Calculated properties

crystal & space group & case & measured & theory & remark & result \\
\hline
Sr$_{3}$LaRhO$_{6}$ & R-3c & - & - & r2SCAN & - & atomic volume 14.8 A^3/atom \\
La2Zr2O7 & C2/m & - & La2Zr2O7 (Fd-3m): volume = 14.26 Å³/atom (diffraction) & r2SCAN & - & atomic volume 18.2 A^3/atom \\
YAgSe$_{2}$ & P2$_{1}$2$_{1}$2$_{1}$ & - & - & r2SCAN & - & peak center of the strongest Raman line 157 cm-1; Raman peak area percent (strongest line) 16; Raman efficiency dS/dΩ of the most intense line 440 ×10⁻⁹ per cm per sr; spectrally integrated Raman efficiency (all bands) 2700 ×10⁻⁹ per cm per sr; mean ε$_{∞}$ 7.61 \\
rocksalt PbTe & Fm-3m & - & - & r2SCAN + spin-orbit coupling & The undoped crystal's own electrons and holes change the coefficient by 10 μV/K or more up to 10¹⁸ per cm³ at 300 K, up to 10¹⁹ at 600 K and up to 10²⁰ at 900 K, and the second set's often at heavier doping and lower temperature too. Those values hang on the gap, and on giving electrons and holes the same relaxation time. r2SCAN usually makes a gap too narrow. HSE06 gives these bands a gap of 0.20 eV & undoped Seebeck coefficient at 300 K in the density-of-states scattering model -85 μV K⁻¹; undoped Seebeck coefficient at 600 K in the density-of-states scattering model -88 μV K⁻¹; undoped Seebeck coefficient at 900 K in the density-of-states scattering model -72 μV K⁻¹ \\
Zr$_{5}$CuSb$_{3}$ & P6$_{3}$/mcm & - & - & r2SCAN & - & average self-force constant of Zr 150 N/m; average self-force constant of Cu 84 N/m; average self-force constant of Sb 152 N/m \\
FePS & Pmn2$_{1}$ & at 300 K & - & r2SCAN & - & median mean free path of heat carriers 50 nm; thermal-conductivity-weighted median phonon group velocity 4.0 km/s; median lifetime of heat-carrying phonons 13 ps \\
MgAl$_{2}$H$_{8}$ & P-3m1 & p-type transport & - & HSE06 + spin-orbit coupling & - & 900 K Seebeck coefficient when doped to 1e+18 carriers per cubic centimeter 825 μV K⁻¹; 900 K Seebeck coefficient when doped to 1e+19 carriers per cubic centimeter 626 μV K⁻¹; 900 K Seebeck coefficient when doped to 1e+20 carriers per cubic centimeter 428 μV K⁻¹; 900 K Seebeck coefficient when doped to 1e+21 carriers per cubic centimeter 233 μV K⁻¹ \\
Na$_{3}$Ga(HPO$_{4}$)(PO$_{4}$)(OH) & C2/m & electrons in the conduction band & - & HSE06 + spin-orbit coupling & - & 600 K Seebeck coefficient when doped to 1e+18 carriers per cubic centimeter -492 μV K⁻¹; 600 K Seebeck coefficient when doped to 1e+19 carriers per cubic centimeter -297 μV K⁻¹; 600 K Seebeck coefficient when doped to 1e+20 carriers per cubic centimeter -123 μV K⁻¹ \\
calcite-type AlBO3 & R-3c & - & - & r2SCAN & - & thermal-expansion term (dE_g/dT)_TE at 300 K -0.05 meV/K; lattice expansion contribution to the zero-point renormalization of the band gap -26 meV; lattice-expansion term of the band-gap renormalisation at 300 K -32 meV \\
CuSbS3 & R-3 & at 600 K & - & r2SCAN+rVV10 & - & intragranular κ$_{lat}$ along the a axis (grain size 100 nm) 4.6 W/mK; b-axis lattice thermal conductivity of a single 100 nm grain 4.6 W/mK; intragranular κ$_{lat}$ along the c axis (grain size 100 nm) 0.66 W/mK \\
SmMgIn & P-62m & - & - & r2SCAN + spin-orbit coupling & The undoped crystal's own electrons and holes change the coefficient by 10 μV/K or more up to 10²⁰ per cm³ at 300 K, up to 10²¹ at 600 K and up to 10²¹ at 900 K, and the second set's often at heavier doping and lower temperature too. Those values, of which some even have their sign reversed, hang on the overlap, and on giving electrons and holes the same relaxation time. r2SCAN can close a real gap. In the DFT code and without spin-orbit coupling, HSE06 gives these bands no gap & undoped a-axis Seebeck coefficient at 300 K 2 μV K⁻¹; undoped a-axis Seebeck coefficient at 600 K -11 μV K⁻¹; undoped a-axis Seebeck coefficient at 900 K -23 μV K⁻¹; Seebeck tensor component S$_{cc}$ at 300 K without doping -26 μV K⁻¹; Seebeck tensor component S$_{cc}$ at 600 K without doping -35 μV K⁻¹; Seebeck tensor component S$_{cc}$ at 900 K without doping -24 μV K⁻¹ \\
huntite-type YSc$_{3}$(BO$_{3}$)$_{4}$ & - & p-type transport & - & r2SCAN + spin-orbit coupling & - & maximum S²σ/τ at 300 K 8.5 ×10¹⁰ W/(m K² s); maximum S²σ/τ at 600 K 16 ×10¹⁰ W/(m K² s); maximum S²σ/τ at 900 K 20 ×10¹⁰ W/(m K² s) \\
SrCu$_{2}$O$_{4}$ & I4$_{1}$/a & electrons in the conduction band & - & r2SCAN + spin-orbit coupling & The undoped crystal's own electrons and holes change the coefficient by 10 μV/K or more up to 10¹⁸ per cm³ at 600 K and up to 10¹⁹ at 900 K, and the second set's often at heavier doping and lower temperature too. Those values hang on the gap, and on giving electrons and holes the same relaxation time. r2SCAN usually makes a gap too narrow. HSE06 gives these bands a gap of 2.30 eV; The electrons are so heavy that they may hop rather than move in bands, which the calculation assumes & 600 K Seebeck coefficient when doped to 1e+18 carriers per cubic centimeter -759 μV K⁻¹; 600 K Seebeck coefficient when doped to 1e+19 carriers per cubic centimeter -578 μV K⁻¹; 600 K Seebeck coefficient when doped to 1e+20 carriers per cubic centimeter -380 μV K⁻¹; 600 K Seebeck coefficient when doped to 1e+21 carriers per cubic centimeter -184 μV K⁻¹ \\
Sc$_{3}$NiZn$_{2}$ & P4/mmm & - & - & r2SCAN & - & root mean square electron velocity on the Fermi surface 0.48 ×10⁶ m/s; Allen–Dynes logarithmically averaged phonon energy 12 meV; root-mean-square phonon energy ħω_2 weighted by electron–phonon coupling 17 meV; EPC constant λ × second moment of the phonon energy ⟨ω²⟩ 130 meV²; phonon energy at which the cumulative electron-phonon coupling λ(ω) reaches half its total 11 meV; high-energy cut-off of the phonon spectrum 33 meV \\
alphaII-VO(PO$_{4}$) & - & - & - & r2SCAN and r2SCAN+rVV10 & - & ε$_{s}$ 12.2 \\
Cu3AuS2 & P1 & - & - & r2SCAN & - & maximum phonon wavenumber 403 cm-1; frequency of the highest longitudinal optical (LO) mode at the Γ point 386 cm-1; average phonon frequency 170 cm-1; Debye temperature from the first moment of the phonon density of states 326 K; maximum phonon gap width Δω$_{max}$ 57 cm-1; zero-point vibrational energy (ZPVE) 31.6 meV/atom \\
Hf2TiNi2Pd2As4 & Pm & at 300 K & - & r2SCAN & - & median mean free path of heat carriers 61 nm; thermal-conductivity-weighted median phonon group velocity 2.4 km/s; median lifetime of heat-carrying phonons 20 ps \\
Nb$_{4}$Co$_{5}$Bi$_{5}$ & I-4 & at 600 K & - & r2SCAN & - & cubic anharmonic force as a percentage of the harmonic force at classical thermal displacements 17; four-phonon share of heat-carrying phonon scattering in per cent 5; percentage contribution of tunneling to thermal conductivity 6 \\
MgFe$_{2}$O$_{5}$ & Cmcm & at 300 K & - & r2SCAN+U & - & ω at 50% κ$_{ph}$ accumulation 80 cm-1; ω at 90% κ$_{ph}$ accumulation 237 cm-1 \\
AgGaP2S6 & C2 & holes & - & r2SCAN + spin-orbit coupling & - & 900 K Seebeck coefficient when doped to 1e+18 carriers per cubic centimeter 743 μV K⁻¹; 900 K Seebeck coefficient when doped to 1e+19 carriers per cubic centimeter 552 μV K⁻¹; 900 K Seebeck coefficient when doped to 1e+20 carriers per cubic centimeter 355 μV K⁻¹; 900 K Seebeck coefficient when doped to 1e+21 carriers per cubic centimeter 167 μV K⁻¹ \\
TlYSe2 & R-3m & - & - & r2SCAN and r2SCAN+rVV10 & - & ε$_{s}$ 20.3 \\
Cu2Al2Se3S & C2 & holes & - & r2SCAN + spin-orbit coupling & - & maximum S²σ/τ at 300 K 11 ×10¹⁰ W/(m K² s); maximum S²σ/τ at 600 K 34 ×10¹⁰ W/(m K² s); maximum S²σ/τ at 900 K 48 ×10¹⁰ W/(m K² s) \\
monoclinic double perovskite Lu$_{2}$NiMnO$_{6}$ & - & at 300 K & - & r2SCAN+U & - & cubic anharmonic force as a percentage of the harmonic force at classical thermal displacements 14; four-phonon share of heat-carrying phonon scattering in per cent 9; percentage contribution of tunneling to thermal conductivity 6 \\
La$_{5}$Ti$_{2}$O$_{12}$ & C2/m & - & - & r2SCAN & In frozen waves, with the same functional and other k-points, the mode nearest to the one at 22 cm⁻¹ lies at 4, so that frequency is doubtful & Δa/a (%) per 1% ΔV/V 0.27; relative change in lattice constant b (%) for a volume expansion of 1% 0.30; percent change in lattice parameter c per 1% change in volume 0.45 \\